First-principles data

r²SCAN predicts that Nb6InSn (No. 200) (+1% uniaxial deformation along [001]) has a theoretical density of 8.773 g/cm³, an average nearest-neighbour interatomic distance of 2.701 Å, a smallest first-neighbour distance of tin of 2.956 Å, a largest Sn–ligand distance in the first coordination shell of 2.971 Å and a strain averaged over the two transverse directions of -0.397 %.
r²SCAN gives HfRu2Si (No. 225) a theoretical density of 11.72 g/cm³, an average nearest-neighbour interatomic distance of 2.660 Å, an a of 6.142 Å and a ⟨d⟩ from the Hf site to its 8 NNs of 2.660 Å.
PBEsol gives ordered Ba0.2Sr0.4Ca0.4Te (No. 12) a theoretical density of 4.867 g/cm³, an average nearest-neighbour interatomic distance of 3.221 Å, an a of 15.36 Å, a unit cell dimension b of 4.638 Å, a lattice parameter c of 11.36 Å and a lattice angle β of the conventional cell of 119.6 degrees.
PBEsol gives Nb4Co5Ir3 (No. 10) a theoretical density of 12.68 g/cm³, an average nearest-neighbour interatomic distance of 2.514 Å, an a of 5.024 Å, a unit cell dimension b of 4.757 Å, a lattice parameter c of 6.811 Å and a lattice angle β of the conventional cell of 91.39 degrees.
r²SCAN gives ZrSi3C4 (Amm2) a theoretical density of 3.918 g/cm³, an average nearest-neighbour interatomic distance of 1.922 Å, an a of 3.197 Å, a unit cell dimension b of 6.506 Å, a lattice parameter c of 9.108 Å and a ⟨d⟩ from the Zr site to its 4 NNs of 2.111 Å.
In experiments on Cu3N (cubic, Pm-3m), the density is 6.12 g/cm³ (calculated density). r²SCAN gives Cu3N (P6322) a theoretical density of 7.854 g/cm³, an average nearest-neighbour interatomic distance of 1.973 Å, an a of 4.760 Å, a lattice parameter c of 4.410 Å and a ⟨d⟩ from the Cu site to its 2 NNs of 1.973 Å.
r²SCAN predicts that ordered GeSe0.5S0.25Te0.25 (No. 65) has a theoretical density of 5.588 g/cm³, an average nearest-neighbour interatomic distance of 2.779 Å, an a of 7.982 Å, a unit cell dimension b of 11.30 Å, a lattice parameter c of 4.005 Å and a ⟨d⟩ from the Ge site to its 6 NNs of 2.829 Å.
r²SCAN gives PdSn2 (No. 225) (+1.5% uniaxial deformation along [001]) a theoretical density of 8.369 g/cm³, an average nearest-neighbour interatomic distance of 2.809 Å, a smallest first-neighbour distance of tin of 2.809 Å, a largest Sn–ligand distance in the first coordination shell of 2.809 Å and a strain averaged over the two transverse directions of -0.557 %.
r²SCAN gives SrGaAlS4 (No. 125) a theoretical density of 3.140 g/cm³, an average nearest-neighbour interatomic distance of 2.402 Å, an a of 7.452 Å, a lattice parameter c of 5.953 Å and a mean S–neighbor distance (2 nearest neighbors) of 2.277 Å.
Experimentally, Ti2S (Pnnm) has a density of 4.6 g/cm³. r²SCAN gives Ti2S (No. 164) a theoretical density of 4.375 g/cm³, an average nearest-neighbour interatomic distance of 2.424 Å, an a of 3.285 Å, a lattice parameter c of 5.189 Å and a ⟨d⟩ from the Ti site to its 3 NNs of 2.424 Å.
r²SCAN gives A15 Mo3Sn ((001) in-plane biaxial strain of -2%) a theoretical density of 10.50 g/cm³, an average nearest-neighbour interatomic distance of 2.584 Å, a smallest first-neighbour distance of molybdenum of 2.480 Å, a largest Mo–ligand distance in the first coordination shell of 3.133 Å and a strain along the (001) plane normal of 1.352 %.
r²SCAN gives CrCu3Te2Se2 (No. 35) a theoretical density of 5.678 g/cm³, an average nearest-neighbour interatomic distance of 2.419 Å, an a of 8.047 Å, a unit cell dimension b of 8.278 Å, a lattice parameter c of 5.758 Å and a mean Se–neighbor distance (4 nearest neighbors) of 2.389 Å.
r²SCAN gives Ba5SrB2P2O6 (P-6m2) a theoretical density of 4.562 g/cm³, an average nearest-neighbour interatomic distance of 2.123 Å, an a of 5.468 Å, a lattice parameter c of 13.41 Å, a mean Sr–neighbor distance (3 nearest neighbors) of 2.741 Å and a mean Ba–neighbor distance (3 nearest neighbors) of 2.715 Å.
r²SCAN predicts that RbPdO6Br (No. 149) has a theoretical density of 4.406 g/cm³, an average nearest-neighbour interatomic distance of 1.942 Å, an a of 5.001 Å, a lattice parameter c of 6.400 Å and a ⟨d⟩ from the Rb site to its 6 NNs of 2.845 Å.
r²SCAN gives Ga3BP3Sb (No. 38) a theoretical density of 4.571 g/cm³, an average nearest-neighbour interatomic distance of 2.208 Å, an a of 3.818 Å, a unit cell dimension b of 7.608 Å, a lattice parameter c of 10.87 Å and a ⟨d⟩ from the Ga site to its 4 NNs of 2.399 Å.
r²SCAN predicts that MgCdZnO3 (P63mc) has a theoretical density of 5.240 g/cm³, an average nearest-neighbour interatomic distance of 1.995 Å, an a of 3.334 Å, a lattice parameter c of 16.47 Å and a ⟨d⟩ from the O site to its 4 NNs of 2.052 Å.
r²SCAN predicts that Ti3N4 (No. 12) has a theoretical density of 4.439 g/cm³, an average nearest-neighbour interatomic distance of 2.006 Å, an a of 9.861 Å, a unit cell dimension b of 2.977 Å, a lattice parameter c of 5.244 Å and a lattice angle β of the conventional cell of 104.1 degrees.
r²SCAN predicts that Nb2Mn3Si (No. 166) has a theoretical density of 7.695 g/cm³, an average nearest-neighbour interatomic distance of 2.571 Å, an a of 4.881 Å, a lattice parameter c of 11.88 Å and a ⟨d⟩ from the Si site to its 6 NNs of 2.431 Å.
r²SCAN gives LaInCN2O2 (No. 156) a theoretical density of 5.278 g/cm³, an average nearest-neighbour interatomic distance of 1.819 Å, an a of 3.767 Å, a lattice parameter c of 8.339 Å and a ⟨d⟩ from the In site to its 4 NNs of 2.246 Å.
r²SCAN gives ordered CaZn0.25Cd0.75Si (No. 44) a theoretical density of 4.078 g/cm³, an average nearest-neighbour interatomic distance of 2.744 Å, an a of 4.410 Å, a unit cell dimension b of 16.30 Å, a lattice parameter c of 7.653 Å and a mean Zn–neighbor distance (3 nearest neighbors) of 2.483 Å.
PBEsol gives Sc4Te7Se (Cm) a theoretical density of 6.337 g/cm³, an average nearest-neighbour interatomic distance of 2.872 Å, an a of 6.958 Å, a unit cell dimension b of 13.52 Å, a lattice parameter c of 6.969 Å and a lattice angle β of the conventional cell of 113.0 degrees.
r2SCAN+D3(BJ) predicts that ordered Hf0.5Zr0.5Br2.5Cl0.5 (No. 8) has a theoretical density of 4.836 g/cm³, an average nearest-neighbour interatomic distance of 2.613 Å, an a of 6.665 Å, a unit cell dimension b of 11.73 Å, a lattice parameter c of 6.188 Å and a lattice angle β of the conventional cell of 90.37 degrees.
When BaMgAsF (P4/nmm) is measured, a = 4.386, c = 9.592 Å (LaOAgS-type (1111) tetragonal, 293 K, powder XRD). r²SCAN predicts that BaMgAsF (No. 129) has a theoretical density of 4.569 g/cm³, an average nearest-neighbour interatomic distance of 2.666 Å, an a of 4.398 Å, a lattice parameter c of 9.604 Å and a ⟨d⟩ from the As site to its 4 NNs of 2.682 Å.
r²SCAN predicts that Ba2Cd3Ag (No. 166) has a theoretical density of 6.776 g/cm³, an average nearest-neighbour interatomic distance of 3.299 Å, an a of 6.210 Å, a lattice parameter c of 15.84 Å and a ⟨d⟩ from the Cd site to its 6 NNs of 3.134 Å.